HSE06 predicts that Pd4Ba4TeSe3 [Imm2, No. 44] has a calculated band gap of 0.43 eV.
SCAN gives γ-CuTi (+1.5% shear strain between [100] and [001]) a calculated band gap of 0.00 eV.
HSE06 gives gallium(III) arsenate [I-4, No. 82] a calculated band gap of 5.66 eV.
SCAN gives PtLiCsF6 [P312, No. 149] a calculated band gap of 3.58 eV.
mBJ predicts that barium sulphate [I41/amd, No. 141] has a calculated band gap of 7.85 eV.
r²SCAN0 predicts that ZrSc2CaO6 [R3, No. 146] has a calculated band gap of 7.28 eV.
PBEsol predicts that Zn2NaRbP2 [P-3m1, No. 164] has a calculated band gap of 0.88 eV.
r2SCAN gives Al5CoY [P4/mmm, No. 123] a calculated band gap of 0.00 eV.
HSE03 predicts that PdTiZr [P4/nmm, No. 129] has a calculated band gap of 0.00 eV.
HSE06 gives CdPd2V [Cmmm, No. 65] a calculated band gap of 0.00 eV.
MN15 predicts that 2H-CuAlO2 [P63/mmc] has a calculated band gap of 5.79 eV.
When ScVO4 (I41/amd) is measured, the optical gap is 3.49 eV (77 K, lowest band of the luminescence excitation spectrum). PBEsol+U predicts that zircon scandium orthovanadate has a calculated band gap of 2.93 eV.